Simulation summary

## Cs2PdS2 (space group Cmc2_1, #36), -1.2% equibiaxial strain in (100)
r2SCAN results
cell volume per atom: 29.8 Å³/atom

## Au2BiSe (space group R-3m, #166)
HSE06 results
cell volume per atom: 22.8 Å³/atom

## TiCuPt3Al (space group Amm2, #38)
SOGGA results
cell volume per atom: 14.3 Å³/atom

## MnCoSn (space group I4mm, #107)
PBEsol results
cell volume per atom: 14.4 Å³/atom

## Ca2CuO3 (space group Immm, #71), pressure: 15 GPa
r2SCAN results
cell volume per atom: 11.2 Å³/atom
lab value: Ca2CuO3 (Immm) at ambient pressure: volume 12.56 Å³/atom (diffraction)

## simple hexagonal Ge
HSE06 results
cell volume per atom: 18.8 Å³/atom
lab value: Ge (Fd-3m): volume 22.64 Å³/atom (298 K, diffraction)

## TiW2Mn (space group P4/nmm), +2.4% biaxial strain in the (001) plane
PBEsol results
cell volume per atom: 14.7 Å³/atom

## fcc Ar (space group Fm-3m, #225), pressure: 3 GPa
rVV10 results
cell volume per atom: 26.7 Å³/atom

## CaS2 (space group Pna2_1, #33)
rev-vdW-DF2 results
cell volume per atom: 22.2 Å³/atom

## Rh4Fe (space group R-3m, #166)
PBEsol results
cell volume per atom: 13.1 Å³/atom

## Cd6SSe2Te3 (space group Pmm2, #25)
N12 results
cell volume per atom: 30.8 Å³/atom

## Ag2HgGeSeTe3 (space group Ama2, #40)
r2SCAN results
cell volume per atom: 30.8 Å³/atom